{"formula": "TlBiCl6", "sg": "R-3", "xc": "vdW-DF3-opt2", "formation energy per atom [eV atom⁻¹]": -0.97}
{"formula": "Pt3Ga7", "sg": "Im-3m", "xc": "r2SCAN", "formation energy per atom [eV atom⁻¹]": -0.56}
{"formula": "Pr2Ni2Sn", "sg": "Immm", "xc": "r2SCAN", "formation energy per atom [eV atom⁻¹]": -0.49}
{"formula": "LiAu3", "sg": "Pm-3m", "xc": "PBE", "formation energy per atom [eV atom⁻¹]": -0.37}
{"formula": "TlGeBO5", "sg": "C2/c", "xc": "r2SCAN", "density [g cm⁻³]": 7.74, "cohesive energy [eV atom⁻¹]": 4.98}
{"formula": "Ac3Al3Si3O12N2", "sg": "C2", "xc": "r2SCAN", "hydrogenic donor binding energy [meV]": 55.21, "hydrogenic donor radius [angstrom]": 9.4, "static relative permittivity ε_r screening a point charge": 14.2}
{"formula": "strontium thioaluminate", "sg": "Cccm", "xc": "r2SCAN+U, at the excited state's structure", "depth of the Eu²⁺ 5d level below the conduction band minimum [eV]": 0.97}
{"formula": "CeZr3", "sg": "Pm-3m", "case": "(110) surface plane", "xc": "PBE", "surface energy per unit area [J/m²]": 1.49}
{"formula": "Rb2RaH4", "sg": "I-42d", "xc": "r2SCAN+rVV10", "formation energy per atom [eV atom⁻¹]": -0.38}
{"formula": "HfO2: polar orthorhombic HfO2 with 4 C and 1 N added, and 3 O removed, in charge state +1, structure 403192", "xc": "Our DFT code (PBEsol)", "E_rel (start = 0) [eV]": -5.93}
{"formula": "BaRe2Si2", "sg": "I4/mmm", "xc": "r2SCAN", "volume [Å³ per atom]": 20.6}
{"formula": "Si: the Si(001) surface with 3 O and 2 Si added, structure ab8391", "xc": "r2SCAN", "E_rel (start = 0) [eV]": -3.28}
{"formula": "H in Al with 1000 ppm vacancies at 150 °C", "xc": "Our DFT code (LDA)", "migration energy E_m [eV]": 0.164, "E_b of the trap [eV]": 0.338, "log10 of the effective diffusion coefficient in m² s⁻¹": -10.11, "log10 of the apparent solubility (Sieverts' constant) in mol/m³/Pa^0.5": -4.67}
{"formula": "Li2SrSnS4", "sg": "I-42m", "case": "(100) surface plane", "xc": "r2SCAN+rVV10", "ionization potential (semilocal DFT) [eV]": 6.88, "EA (semi-local DFT) [eV]": 3.93}
{"formula": "as-grown diamond (C) with 10^18.8 cm⁻³ B doping (growth temperature 1700 °C)", "xc": "VASP (PBEsol)", "remark": "an upper limit", "log10 of the compensating charge density in cm⁻³": 12}
{"formula": "K2Al2Si3O10", "sg": "Fdd2", "xc": "r2SCAN", "volume [Å³ per atom]": 14.7}
{"formula": "CoAl12", "sg": "I4/mmm", "xc": "r2SCAN", "volume [Å³ per atom]": 15.2}
{"formula": "nickel disulfide", "sg": "C2/c", "case": "(112) surface plane, NM calculation", "xc": "r2SCAN+rVV10", "surface energy per unit area [J/m²]": 0.64}
{"formula": "UAu4Cd2", "sg": "I4/mmm", "xc": "r2SCAN", "largest atom-resolved magnetic moment [μ_B]": 2.62, "spontaneous magnetization [T]": 0.00, "abs(P(E_F)) [%]": 0.0, "FM stabilisation energy against the most favourable competing order [meV per magnetic atom]": -10}
{"formula": "IrPtSi3", "sg": "Pnma", "case": "(301) surface plane", "xc": "r2SCAN", "E_vac − E_F [eV]": 4.69}
{"formula": "strained Pt/Co2/Rh1/Au1 heterostructure (ε = −2.5%)", "xc": "spin-polarised PBEsol", "electronic work function φ [eV]": 5.28, "W_sep of the cap [J/m²]": 5.68}
{"formula": "NV (charge state −1) in zinc-blende SiC with isotope fractions of 1.1% C-13 and 4.7% Si-29", "xc": "VASP (PBE) and PyCCE", "¹³C isotropic hyperfine constant a at the C1 site [MHz]": 41.5, "expected number of nuclear memories per defect": 0.548, "spin dephasing time T_2* [µs]": 2.29, "Hahn-echo coherence time T_2 [ms]": 1.39}
{"formula": "Nb5Ge3B", "sg": "P63/mcm", "xc": "r2SCAN", "volume [Å³ per atom]": 15.4}
{"formula": "TbPtIn", "sg": "P-62m", "xc": "r2SCAN", "remark": "4f moments left out", "magnetization M [Bohr magnetons per atom]": 0.00}
{"formula": "CuAlSiSe4", "sg": "I-4", "case": "(100) surface plane", "xc": "HSE06, with the vacuum from r2SCAN+rVV10", "HSE06 ionisation potential (IP) [eV]": 6.81, "E_vac − E_C (HSE06) [eV]": 3.71}
{"formula": "ordered Na2W0.625Mo0.375O4", "sg": "P-43m", "case": "H_{i} defect", "xc": "r2SCAN", "H binding energy (one added atom) [eV]": -1.43, "volume occupied by a single inserted H atom [Å^3]": 4.9, "change in total magnetic moment of the cell on adding one H atom [μ_B]": 1}
{"formula": "UPoO", "sg": "P4/nmm", "xc": "r2SCAN", "density [g cm⁻³]": 10.38, "decomposition energy ΔE_d (compound minus competing phases) [meV/atom]": -35, "cohesive energy [eV atom⁻¹]": 5.75, "electronic DOS g(E_F) [per eV per atom]": 0.21}
{"formula": "CFI polymorph of SiO2 under 4 bar at 370 K", "case": "10% SF6, balance N2, regeneration at 0.02 bar", "xc": "VASP (PBE-TS)", "share released [%]": 20.7}
{"formula": "cubic rubidium hexabromotellurate", "xc": "r2SCAN+rVV10", "theoretical band-gap energy [eV]": 2.02, "experiment": "optical gap 2.0 eV (300 K, diffuse reflectance)"}
{"formula": "TlBi2Cl7", "sg": "P-1", "xc": "r2SCAN+rVV10", "density [g cm⁻³]": 5.07, "decomposition energy ΔE_d (compound minus competing phases) [meV/atom]": -6, "cohesive energy [eV atom⁻¹]": 2.91}
{"formula": "thorium hexaboride", "sg": "Pm-3m", "case": "(111) surface plane", "xc": "r2SCAN", "surface energy per unit area [J/m²]": 1.38}
{"formula": "Y2MgSe4", "sg": "Fd-3m", "xc": "r2SCAN", "magnetization M [Bohr magnetons per atom]": 0.00}